First-principles data

1. KLaHf2O6 (Amm2): SCAN mean electron effective mass 0.62 electron masses
2. L12 MnPt3 (Pm-3m), at 6 GPa: r2SCAN volume 14.6 Å³ per atom [experiment: MnPt3 (Pm-3m) at ambient pressure: volume 14.83 Å³/atom (diffraction)]
3. Sc2AlBN4 (Cm), on the lattice of Ga2AlBN4: rev-vdW-DF2 mean electron effective mass 1.03 electron masses
4. Cu2InAlSe4 (P-3m1): SevenNet-l3i5 (machine-learned potential) lowest optical phonon at the zone centre (negative if imaginary) 13.89 cm⁻¹
5. GaSe, sheet, +1.5% biaxial strain in its plane: SCAN electron affinity 3.96 eV
6. RuRhCo2 (P3m1), biaxial ε∥ = +0.75%, (0001) plane: PET-OMat-S (machine-learned potential) volume 12.7 Å³ per atom
7. NbW (R-3m): SevenNet-0 (machine-learned potential) (remark: doubtful: it relaxed to a cell whose proportions differ from the given one's by over 8%) volume 17.6 Å³ per atom
8. MgY2Ge2 (P4/mbm), biaxial ε∥ = +3%, (100) plane: PBEsol lattice constant c 4.315 Å, density 5.107 g/cm³, mean distance to the nearest neighbour 2.760 Å, shortest distance from Mg to its first shell of neighbours 2.804 Å, longest distance from Mg to its first shell of neighbours 2.933 Å, strain normal to the (100) plane -1.978 %
9. Nb3VO8 (Cmmm), +1.2% axial strain in the [001] direction: PBEsol density of states within about 0.4 eV of the Fermi level 0.487 states/eV per atom, spin polarisation near the Fermi level 29.41 %, largest spin moment on one atom 1.881 μB, energy relative to the unstrained cell 1.010 meV/atom, uniaxial stress, positive in tension 2.689 GPa
10. MoSSe (Cm), at a pressure of 1.5 GPa: PBE+D3(BJ) longest distance from Se to its first shell of neighbours 2.524 Å, change in volume -2.706 %
11. NaI (P63/mmc): GW (G0W0@PBE) calculated band gap 5.80 eV [experiment: NaI (Fm-3m): band gap 5.8 eV]
12. GeSiO4 (Cmmm): BLYP volume 9.3 Å³ per atom